Computed values

Q: What does SevenNet-0 (machine-learned potential) give for Nb2RuIrO8 (Cmmm)?
A: The G_Hill is 58.95 GPa, the polycrystalline Young's modulus (Hill) is 161.7 GPa, the ν (Hill average) is 0.371, the longitudinal sound velocity vl (polycrystalline) is 6.314 km s⁻¹, the aggregate shear-wave velocity VS is 2.855 km s⁻¹ and the ΘD (elastic) is 423.2 K.

Q: What does DFT-LDA give for Al4PAs3 (Pmm2) (on the lattice of Ga4PAs3)?
A: The electron band mass is 0.36 m₀.

Task: estimate the DFT (PBE) result for orthorhombic Pb3ZrNb2O9 (Pmm2, No. 25).
Answer: DOS near EF (about ±0.4 eV) 0.272 states/eV per atom

Task: estimate the PET-OMAD-S (machine-learned potential) result for tetragonal MoPtSi (I4mm, No. 107) (remark: without LO-TO splitting).
Answer: top zone-centre optical mode 327 cm-1

Q: What does DFT (PBEsol) give for CuPt-ordered InP0.5As0.5?
A: The V/N is 26.8 A^3/atom.

Q: What does DFT (PBE) give for Ta3C2 (R3m)?
A: The heat of formation is -0.56 eV/atom.

Task: estimate the DFT (PBEsol) result for B2 MnNi (Pm-3m, No. 221) ((110) plane strained biaxially by +1.2%) (remark: not the ground state).
Answer: net spin moment 0.00 μ_B/atom

Task: estimate the PET-OMat-S (machine-learned potential) result for trigonal Mg4As2S (P3m1, No. 156) (ordering with P3m1 symmetry, 25% of pairs unlike).
Answer: highest zone-center phonon frequency of the computed cell 395.9 cm-1 and E_rel (reference: P-6m2 ordering, 100% unlike pairs) 98.09 meV atom⁻¹

Q: What does DFT (PBEsol) give for monoclinic Ge2SnN4 (Pm, No. 6) (remark: doubtful)?
A: The hole effective mass (harmonic mean over directions) is 3.238 m₀.

Task: estimate the DFT (PBE) result for YHf2Nb (Pmm2).
Answer: heat of formation 0.21 eV/atom

Q: What does DFT (PBEsol) give for MoCrSb4 (P2/m)?
A: The heat of formation is 0.13 eV/atom.

Q: What does PW91 give for rhombohedral LiBiTe2 (R-3m, No. 166)?
A: The heat of formation is -0.56 eV/atom.

Q: What does DFT (PBE) give for monoclinic Mn2FeO3 (P2/m, No. 10) ((001) plane strained biaxially by -2.25%)?
A: The DOS near EF (about ±0.4 eV) is 0.682 states/eV per atom, the spin polarization near the Fermi level is -19.38 %, the maximum local spin moment is 4.321 μB, the strain energy per atom is 7.245 meV atom⁻¹ and the direction-averaged in-plane stress σip (positive for tension) is -4.444 GPa.

Task: estimate the DFT (PBE) result for hexagonal YAgO2 (P63/mmc, No. 194) ((0001) plane strained biaxially by +1.2%).
Answer: cell length a 3.574 Å, unit-cell edge length c 12.37 Å, calculated density 5.555 g/cm³, nearest-neighbor distance averaged over all atoms 2.128 Å, shortest bond length from Y to its first coordination sphere 2.303 Å and distance from Y to its farthest first-shell neighbor 2.303 Å

Task: estimate the DFT (PBEsol) result for rhombohedral Al4P2AsSb (R3m, No. 160).
Answer: ΘD (elastic) 398.4 K

Task: estimate the r2SCAN meta-GGA result for tetragonal Si (silicon) (I4/mmm, No. 139) (relaxed from I4/mmm).
Answer: V/N 14.0 A^3/atom
In the lab, Si (Fd-3m) shows a volume of 20.02 Å³/atom (298 K, diffraction).